Calculated properties

According to BLYP, monoclinic Cu6Sn5 has an elastic constant C33 of 86.7 GPa, an elastic constant C44 of 18.7 GPa and an elastic constant C66 of 24.0 GPa.
Experiment gives BN (F-43m) a C44 of 480 GPa (cubic). According to BLYP, c-BN has an elastic constant C33 of 769 GPa, an elastic constant C44 of 423 GPa and an elastic constant C66 of 423 GPa.
Experimentally, Bi12GeO20 (I23) has a C44 of 25.5 GPa (single crystal, 300 K). According to LAK, Bi12GeO20 (I23) has an elastic constant C33 of 118 GPa, an elastic constant C44 of 24.0 GPa and an elastic constant C66 of 24.0 GPa.
According to revPBE+D3, Eu (Im-3m) has an elastic constant C33 of 17.7 GPa, an elastic constant C44 of 19.5 GPa and an elastic constant C66 of 19.5 GPa.
In the lab, KTaO3 (Pm-3m) shows a C44 of 99 GPa (cubic perovskite, single crystal, Brillouin scattering). According to LAK, KTaO3 (Pm-3m) has an elastic constant C33 of 456 GPa, an elastic constant C44 of 109 GPa and an elastic constant C66 of 109 GPa.
At the PBE0 level, antiferroelectric orthorhombic PbHfO3 shows an elastic constant C33 of 257 GPa, an elastic constant C44 of 78.5 GPa and an elastic constant C66 of 84.1 GPa.
Measurements on ReB2 (P63/mmc) find a C33 of 1023 GPa (hexagonal ReB2 type, 295 K, resonant ultrasound spectroscopy), a C44 of 269 GPa (hexagonal ReB2 type, 295 K, resonant ultrasound spectroscopy) and a C66 of 241 GPa (hexagonal ReB2 type, 295 K, resonant ultrasound spectroscopy). According to HSE06+D3, hexagonal ReB2 has an elastic constant C33 of 1173 GPa, an elastic constant C44 of 311 GPa and an elastic constant C66 of 276 GPa.
As measured, AlN (P63mc) has a C33 of 395 GPa (hexagonal, single crystal, 298 K), a C44 of 124.6 GPa (single crystal, ultrasonic pulse-echo) and a C66 of 131 GPa (single crystal, ultrasonic pulse-echo). At the revPBE+D3 level, wurtzite AlN (P63mc) shows an elastic constant C33 of 355 GPa, an elastic constant C44 of 112 GPa and an elastic constant C66 of 122 GPa.
At the RPBE level, alpha-Mg3Bi2 (P-3m1) shows an elastic constant C33 of 62.1 GPa, an elastic constant C44 of 11.1 GPa and an elastic constant C66 of 13.5 GPa.
At the DFT (PBEsol) level, GdFeO3 (Pnma) shows an elastic constant C33 of 267 GPa, an elastic constant C44 of 80.3 GPa and an elastic constant C66 of 106 GPa.
In experiments on ZnO (P63mc), the C33 is 210.9 GPa (zincite, single crystal, 298 K), the C44 is 42.47 GPa (single crystal, 300 K) and the C66 is 44.6 GPa (wurtzite). At the DFT (PBE) level, wurtzite ZnO shows an elastic constant C33 of 200 GPa, an elastic constant C44 of 37.1 GPa and an elastic constant C66 of 41.2 GPa.
Measurements on FeSi (P213) find a C44 of 125.2 GPa (single crystal, 300 K). At the r²SCAN+rVV10 level, naquite (FeSi) shows an elastic constant C33 of 377 GPa, an elastic constant C44 of 142 GPa and an elastic constant C66 of 142 GPa.
At the hybrid DFT (HSE06) level, forsterite (Mg2SiO4) shows an elastic constant C33 of 329 GPa, an elastic constant C44 of 81.4 GPa and an elastic constant C66 of 66.5 GPa.
When Rh (Fm-3m) is measured, the C44 is 184 GPa (single crystal). At the MS2 level, Rh (Fm-3m) shows an elastic constant C33 of 474 GPa, an elastic constant C44 of 210 GPa and an elastic constant C66 of 210 GPa.
At the optB86b-vdW level, β-LiGaO2 shows an elastic constant C33 of 156 GPa, an elastic constant C44 of 48.3 GPa and an elastic constant C66 of 49.8 GPa.
At the DFT (PBEsol) level, cubic Lu2O3 shows an elastic constant C33 of 242 GPa, an elastic constant C44 of 80.3 GPa and an elastic constant C66 of 80.3 GPa.
In experiments on MoSi2 (I4/mmm), the C33 is 514.5 GPa, the C44 is 207 GPa (C11b, single crystal, 0 K values) and the C66 is 193.6 GPa. At the BLYP level, α-MoSi2 (I4/mmm) shows an elastic constant C33 of 410 GPa, an elastic constant C44 of 160 GPa and an elastic constant C66 of 152 GPa.
In experiments on CsCl (Pm-3m), the C44 is 8.07 GPa (cubic, single crystal, 298 K). According to DFT (PBEsol), B2 CsCl has an elastic constant C33 of 37.6 GPa, an elastic constant C44 of 9.0 GPa and an elastic constant C66 of 9.0 GPa.
According to HSEsol, FeSiO3 (Pbca) has an elastic constant C33 of 136 GPa, an elastic constant C44 of 53.3 GPa and an elastic constant C66 of 62.2 GPa.
In the lab, Fe2O3 (R-3c) shows a C33 of 299.2 GPa (single crystal, 298 K, ultrasonic), a C44 of 85.3 GPa (hematite, single crystal, natural crystal, slightly imperfect) and a C66 of 93.5 GPa (hematite, single crystal). According to r²SCAN+D3, alpha-Fe2O3 (R-3c) has an elastic constant C33 of 314 GPa, an elastic constant C44 of 83.3 GPa and an elastic constant C66 of 92.7 GPa.
Experimentally, TlBr (Pm-3m) has a C44 of 7.57 GPa (cubic, single crystal, 298 K). At the RPBE level, CsCl-type TlBr (Pm-3m) shows an elastic constant C33 of 28.3 GPa, an elastic constant C44 of 1.3 GPa and an elastic constant C66 of 1.3 GPa.
Experimentally, PtSb2 (Pa-3) has a C44 of 59 GPa (pyrite, single crystal, 298 K, ultrasonic pulse-echo). According to revPBE, pyrite-type PtSb2 (Pa-3) has an elastic constant C33 of 200 GPa, an elastic constant C44 of 42.3 GPa and an elastic constant C66 of 42.3 GPa.
In the lab, LiNbO3 (R3c) shows a C33 of 242.4 GPa (single crystal), a C44 of 60.1 GPa (trigonal, single crystal, 293 K, ultrasonic) and a C66 of 75 GPa (single crystal). At the revPBE+D3 level, ferroelectric LiNbO3 (R3c) shows an elastic constant C33 of 226 GPa, an elastic constant C44 of 55.9 GPa and an elastic constant C66 of 68.1 GPa.
According to r²SCAN0, Ni3Sn4 (C2/m) has an elastic constant C33 of 201 GPa, an elastic constant C44 of 84.0 GPa and an elastic constant C66 of 49.7 GPa.